| crystal | symmetry | case | method | remark | result | lab value |
|---|---|---|---|---|---|---|
| NbTeSe | - | two-dimensional (2D) nanosheet | LDA | doubtful | WF 5.28 eV | - |
| AlInS3 | R-3, rhombohedral | - | SevenNet-0 (machine-learned potential) | - | softest optical mode frequency at q = 0 (negative if unstable) 44.29 cm⁻¹ | - |
| SnAuAg2 | Pmm2, orthorhombic | - | LDA (VWN) | - | calculated band gap 0.00 eV | - |
| W5Nb2 | C2/m, monoclinic | +2% uniaxial strain along [100], other dimensions held | r²SCAN | - | density of states N(E) averaged over approximately E_F ± 0.2 eV 0.416 states/eV per atom; total energy per atom referenced to zero strain 8.355 meV atom⁻¹; longitudinal stress in uniaxial tension (+) or compression (−) 7.752 GPa | - |
| Al4P2AsSb | Pmm2, orthorhombic | - | PBE+D3 | - | effective mass of electrons 0.27 m_e | - |
| Na2TaNbO6 | R-3 | -2% uniaxial strain along [0001] | HSE06@PBE | - | calculated E_g^dir 4.114 eV | - |
| CrCs2Cl4 | I4/mmm, tetragonal | - | SevenNet-l3i5 (machine-learned potential) | - | V/N 32.5 Å^3/atom | - |
| hexagonal ReB2 | - | - | r²SCAN | - | V/N 9.1 Å^3/atom | volume = 9.08 Å³/atom (diffraction) |
| InAlZr4 | P-6m2, hexagonal | - | GGA-PBE | doubtful: it includes the strain energy of another functional's geometry | ΔE_f -0.29 eV/atom | - |
| Tl2CrMnCl6 | P4/mmm | -1% uniaxial strain along [100] | PET-OMat-S (machine-learned potential) | - | V/N 25.3 Å^3/atom | - |
| ZrSi5N8 | I-4, tetragonal | - | PET-MAD-S 1.6 (machine-learned potential) | - | softest optical mode frequency at q = 0 (negative if unstable) 92.28 cm⁻¹ | - |
| Ge4Si | C2/m, monoclinic | -1.6% biaxial strain in the (100) plane | GGA-PBE | - | maximum first-shell Si–neighbour separation r_max 2.426 angstrom; strain along the (100) plane normal 0.763 % | - |